compound  symmetry  system  method  remark  ionisation energy [eV]  observed
(100)-oriented As2 Ga5 Sb3 surface  Imm2  6.3 Å thin film  GGA-PBEsol  -  4.79  -
ZrO2  -  (100) film, about 8 Å thick  RPBE  -  7.19  -
(11-20)-oriented Al1 Ga1 O3 surface  R3c  4.9 Å thin film  GGA-PBE  -  6.79  -
Mo1 S1 Se3 W1  Pmn2<sub>1</sub>  nanosheet, 1 monolayer  DFT-LDA  doubtful  5.44  -
Cl3 Li2 Mo6 P3  Pm  nanosheet, 1 monolayer  PBE+D3(BJ)  doubtful  4.03  -
(0001)-oriented hexagonal lanthanum oxide surface  -  18.1 Å thin film  GGA-PBEsol  -  5.51  -
(110)-oriented zinc-blende indium phosphide surface  -  12.4 Å thin film  PBE+D3  -  5.11  ionisation energy = 5.68 eV (single crystal, (110) face, photoelectric threshold)
S1 Se1 Zr1  C2/m  nanosheet, 1 monolayer  GGA-PBE  -  5.86  -
NiBr2  R-3m  sheet, 2 layers  HSE03  -  7.21  -
wurtzite AlAs  P63mc  (10-10) surface, 17.4 Å film  HSE06@PBE  -  5.73  AlAs (F-43m): ionisation energy = 6 eV
platinum dioxide  P6<sub>3</sub>mc  nanosheet, 4-layer-thick film  PBE+D3(BJ)  doubtful  6.87  -
(110)-oriented mercury telluride surface  F-43m  6.9 Å thin film  GGA-PBE  -  4.54  HgTe (F-43m): ionisation energy = 5.5 eV (photoelectric threshold)
(010)-oriented monoclinic hafnium oxide surface  -  10.4 Å thin film  RPBE  -  3.46  -
r-boron nitride  -  nanosheet, 2-layer-thick film  DFT-LDA  doubtful  5.98  -
(110)-oriented zinc-blende indium antimonide surface  F-43m  11.7 Å thin film  GGA-PBE  -  4.53  ionisation energy = 4.84 eV (single crystal, (110) face, 1x1 surface)
(110)-oriented Br1 Cs3 I2 surface  P4/mmm  12.5 Å thin film  GGA-PBEsol  -  5.08  -
(010)-oriented As2 Ba1 Ga2 surface  P2<sub>1</sub>/c  19.7 Å thin film  HSE06@PBE  -  3.83  -
(11-20)-oriented Si3 Sn1 surface  P3m1  H-passivated thin film, t = 6.1 Å  DFT-LDA  -  5.19  -
(010)-oriented Nb1 O5 V1 surface  Cm  7.4 Å thin film  r²SCAN  -  7.31  -
zinc-blende GaAs  F-43m  (110) surface, 4.1 Å film  optB88-vdW  -  5.34  ionisation energy = 5.56 eV ((110) face)
Sb4Se3Te3  Cm  sheet, 2 layers  rev-vdW-DF2  doubtful  5.26  -
(001)-oriented Al1 N3 Sc2 surface  I4/mmm  19.6 Å thin film  GGA-PBE  -  3.12  -
(110)-oriented rutile-type silica surface  -  5.9 Å thin film  GGA-PBE  -  8.06  SiO2 (amorphous): ionisation energy = 9.4 eV
lead sulfide  -  nanosheet  HSE06@PBE  -  4.87  -